thiourea (CH4N2S) in Pnma, No. 62, +1.2% strain applied along the [001] axis; rVV10; V/N 10.6 A^3/atom; vs experiment: unstrained CH4N2S (Pnma): volume = 11.27 Å³/atom (diffraction)
AlGa in R-3m, No. 166; DFT (LDA); V/N 16.3 A^3/atom
Be8CoIrAl2 in P-4m2, No. 115, -1% strain applied along the [100] axis; DFT-PBEsol; V/N 9.0 A^3/atom
3R-molybdenum diselenide, -1% strain applied along the [0001] axis; HSE06+D3; V/N 20.0 A^3/atom
Zr4Au4AlGa3 in P-43m, +3% uniaxial strain along [001]; PET-OMat-S (machine-learned potential); V/N 21.1 A^3/atom
NaBaAgHfS4 in P-42c, No. 112; DFT-r2SCAN; V/N 25.8 A^3/atom
CoPt2Ni8 in C2/m, No. 12; DFT-PBEsol; V/N 11.3 A^3/atom
VPt2SSe5 in Cm, No. 8; rev-vdW-DF2; V/N 20.5 A^3/atom